Computed values

DFT (PBEsol) gives CeNi2Zn (Fm-3m) a net spin moment of 0.00 μ_B/atom.

r²SCAN+rVV10 predicts that CaLiAs (Pnma, No. 62) has a formation energy per atom of -1.24 eV atom⁻¹.

r²SCAN+rVV10 gives Ra2SrI6 (Immm) a lowest optic-mode frequency ω_opt,min of 36 cm⁻¹ and a maximum phonon frequency ω_max of 119 cm⁻¹.

r²SCAN+rVV10 predicts that KCsTeS2 (Cmc21, No. 36) has a cell volume per atom of 32.4 Å^3/atom.

r2SCAN meta-GGA gives AlCoFe3Ti3 (Pmm2, No. 25) a ρ of 6.66 g/cc, an energy relative to competing phases of 33 meV/atom, a cohesive energy of 4.87 eV atom⁻¹ and a density of states at the Fermi level of 0.15 per eV per atom.

r²SCAN's bands with HSE06's correction to the gap (with spin-orbit coupling) predicts that KAuTe (Cmcm) (temperature: 600, doping: 20) has a computed E_g with SOC (negative values indicate band overlap) of 1.23 eV.

r²SCAN+rVV10 gives Ge2(OH)Br (Cm) a formation energy per atom of -0.62 eV atom⁻¹.

r2SCAN meta-GGA gives PbLiF3 (R3c, No. 161) a cell volume per atom of 12.3 Å^3/atom.

a constant relaxation time in r²SCAN with spin-orbit coupling gives Hg2TeS (I-42d, No. 122) (temperature: 300, doping: 20) a S (p-type, 10²⁰ cm⁻³, 300 K, constant τ) of 115 uV/K.

r2SCAN meta-GGA predicts that HgAl2S4 (I-4) has an ε_∞ (r2SCAN) of 5.22.

DD-r²SCANH with spin-orbit coupling predicts that Ba3Zr2S7 (I4/mmm) has a DD-r²SCANH direct–fundamental gap difference E_g,dir − E_g of 0.28 eV.

r2SCAN meta-GGA gives Cd2CaP2 (P-3m1, No. 164) an electron density-of-states effective mass of 0.18 m_e, an electron effective mass in the lightest direction of 0.15 m_e, a heaviest principal electron mass of 0.39 m_e, a splitting between the lowest and next conduction bands at the conduction band minimum of 0.14 eV, a m*_DOS,h of 0.92 m_e and a hole effective mass in the lightest direction of 0.44 m_e.

In experiments on WTaCsO6 (defect pyrochlore, Fd-3m), the optical gap is 3.8 eV (powder, undoped). DD-r²SCANH with spin-orbit coupling gives WTaCsO6 (Ima2, No. 46) a computed band gap of 5.21 eV.

r²SCAN+rVV10 predicts that CsAsO2 (Ima2, No. 46) has a formation energy per atom of -1.60 eV atom⁻¹.

Experiment gives HgO2 (Pbca) a volume of 14.62 Å³/atom (diffraction). optB86b-vdW gives HgO2 (C2/m, No. 12) a cell volume per atom of 15.6 Å^3/atom.

linear response in r²SCAN predicts that Ba2ZrNb4O9 (P4/mmm) has a λ of 0.23.

r2SCAN meta-GGA gives Nb2K2Si3O12 (C2/c, No. 15) a formation energy per atom of -2.85 eV atom⁻¹.

Boltzmann equation in PET-MAD, on a structure that the potential relaxed and DFT didn't gives ZnCrO4 (Cmcm) (temperature: 300) an average phonon thermal conductivity at room temperature from Boltzmann transport with an ML potential of 4.20 W m⁻¹ K⁻¹, a largest principal value of the lattice thermal conductivity tensor at room temperature (machine learning interatomic potential, phonon BTE) of 5.58 W m⁻¹ K⁻¹, a smallest principal value of the MLIP-based BTE lattice thermal conductivity tensor at room temperature of 3.32 W m⁻¹ K⁻¹, a lattice thermal conductivity anisotropy ratio κ_max/κ_min at room temperature (BTE, machine-learned potential) of 1.68, a directionally averaged lattice thermal conductivity κ_L of the isotopically pure crystal at room temperature from the phonon BTE with an ML potential of 4.25 W m⁻¹ K⁻¹ and an average phonon linewidth-to-frequency ratio at room temperature from the Boltzmann transport equation with a machine-learned interatomic potential of 3.4 %.

r2SCAN meta-GGA predicts that Cd2PdMg6 (P-62m, No. 189) has a ρ of 4.33 g/cc, an energy relative to competing phases of -1 meV/atom, a cohesive energy of 2.08 eV atom⁻¹ and a density of states at the Fermi level of 0.34 per eV per atom.

r²SCAN+rVV10 gives Bi2MgBa (P21/m, No. 11) a ρ of 7.03 g/cc, an energy relative to competing phases of -14 meV/atom, a cohesive energy of 3.10 eV atom⁻¹ and a density of states at the Fermi level of 0.08 per eV per atom.

r2SCAN meta-GGA gives Pt3Zn2O8 (C2/m, No. 12) a ρ of 9.34 g/cc, an energy relative to competing phases of 56 meV/atom and a cohesive energy of 4.18 eV atom⁻¹.

r²SCAN+rVV10 gives PdV4Nb3 (Im-3m, No. 229) a formation energy per atom of -0.06 eV atom⁻¹.

r²SCAN+rVV10, from the Fermi surface predicts that AlLuC (Cmcm, No. 63) has an average plasma frequency ω_p of 2.89 eV.

As measured, Cr2O3 (R-3c) has a volume of 9.62 Å³/atom (diffraction). r²SCAN+U predicts that Cr2O3 (R-3c) has a cell volume per atom of 9.7 Å^3/atom.

r2SCAN meta-GGA predicts that MoNi4 (I4/m) has a Fermi velocity of 2.00 10⁵ m/s.

r2SCAN meta-GGA predicts that WAlKO5 (Cc, No. 9) has a ρ of 5.14 g/cc, an energy relative to competing phases of 75 meV/atom and a cohesive energy of 5.93 eV atom⁻¹.

r2SCAN meta-GGA predicts that Sm4O4Se3 (Amm2, No. 38) has a formation energy per atom of -3.08 eV atom⁻¹.

r2SCAN meta-GGA predicts that Ni5ThH (P3m1, No. 156) has a formation energy per atom of -0.30 eV atom⁻¹.

Measurements on NaNH2 (rhombic, Fddd) find a formation enthalpy of -124 kJ/mol, or -0.321 eV/atom (298 K). r²SCAN+D3 gives NaNH2 (Cmcm, No. 63) a formation energy per atom of -0.44 eV atom⁻¹.

Measurements on TaP2 (C2/m) find a density of 8.521 g/cm³ (X-ray). r²SCAN+rVV10 gives TaP2 (C2/m) a ρ of 8.49 g/cc, an energy relative to competing phases of -58 meV/atom, a cohesive energy of 5.92 eV atom⁻¹ and a density of states at the Fermi level of 0.05 per eV per atom.

PBE0 predicts that Nb2CsHO5 (I41md, No. 109) has a computed direct band gap of 4.90 eV and a ρ of 4.65 g/cc.

r²SCAN+rVV10 predicts that Ba4N7 (P-1) has a net spin moment of 0.00 μ_B/atom.